DFT results

We ran DFT (r2SCAN) on Cr1 K1 O2 [#12] and found that its magnetization M is 0.0 Bohr magnetons per atom. When As3 Bi1 Co2 Ni2 [#25] (at 20 GPa) is calculated with SevenNet-0 (machine-learned potential), the volume per atom is 14 Å^3/atom. When In1 Li2 Pd1 [#216] (+2.25% uniaxial strain along [111]) is calculated with rSCAN, the mean density of states in a window of roughly ±0.2 eV centred on E_F is 0.351 states/eV per atom and the average band velocity magnitude at E_F is 9.357 10⁵ m/s. We ran GFN1-xTB (tight binding) on Al5 As3 P2 [#160] (+1% biaxial strain in the (0001) plane) and found that its volume per atom is 22 Å^3/atom. When TaSbO5 [I4mm] (at 2.5 GPa) is calculated with DFT-PBEsol (remark: doubtful), the hole conductivity effective mass (directional harmonic mean) is 1.428 m0. We ran DFT (r2SCAN) on ZrPt3S4Se4 [P2/m] (remark: doubtful: the gap is so narrow that the bands may be inverted) and found that its hole conductivity effective mass (directional harmonic mean) is 0.549 m0. When CuSnO3 [C2/m] is calculated with rSCAN, the mean density of states in a window of roughly ±0.2 eV centred on E_F is 0.303 states/eV per atom, the spin polarisation in the vicinity of the Fermi level is -99.96 % and the largest single-site spin moment (m_max) is 0.626 μ_B. When Co2 Fe1 Mn1 [#99] (-1% uniaxial strain along [100]) is calculated with DFT-PBEsol (remark: doubtful), the c-axis lattice parameter is 6.993 Å, the density is 9.328 g cm⁻³, the mean nearest-neighbour (NN) spacing is 2.403 Å, the smallest first-neighbour distance of cobalt is 2.403 Å, the maximum distance from Co to its first-shell neighbors is 2.457 Å and the average transverse strain is 0.166 %. When Al4 Ni3 Pt1 [#65] is calculated with DFT (r2SCAN), the mean density of states in a window of roughly ±0.2 eV centred on E_F is 0.356 states/eV per atom. When CaZn2Sb2 [P-3m1] (at 1.5 GPa) is calculated with PET-OMAD-S (machine-learned potential), the volume per atom is 24 Å^3/atom. When CaZn2Sb2 (P-3m1) at ambient pressure is measured, the volume is 25.50 Å³/atom (diffraction). When Ge3 Pb1 [#160] (on the lattice of SnGe3) is calculated with DFT-PBE, the mean density of states in a window of roughly ±0.2 eV centred on E_F is 0.142 states/eV per atom. When C3 Ge1 Pb4 [#38] is calculated with PET-MAD-S 1.6 (machine-learned potential), the formation energy is 1.3 eV/atom. When ScRu2 [P63/mmc] (+1.5% biaxial strain in the (10-10) plane) is calculated with DFT (r2SCAN), the volume per atom is 16 Å^3/atom. When Co1 Ir7 Sc4 [#12] (+1.6% uniaxial strain along [001]) is calculated with DFT-PBE, the mean density of states in a window of roughly ±0.4 eV centred on E_F is 0.857 states/eV per atom. We ran rigid-ion Morse (force field) on Nd2 O3 [#164] and found that its volume per atom is 16 Å^3/atom. In the lab, Nd2 O3 (P321) shows a volume of 15.35 Å³/atom (diffraction). We ran DFT-PBEsol on ZnHgS2 [P-4m2] and found that its B_0 is 69 GPa.